1. ilmenite-type calcium metastannate: PBEsol theoretical band gap 3.04 eV; vs measured: band gap = 4.4 eV (powder, optical absorption)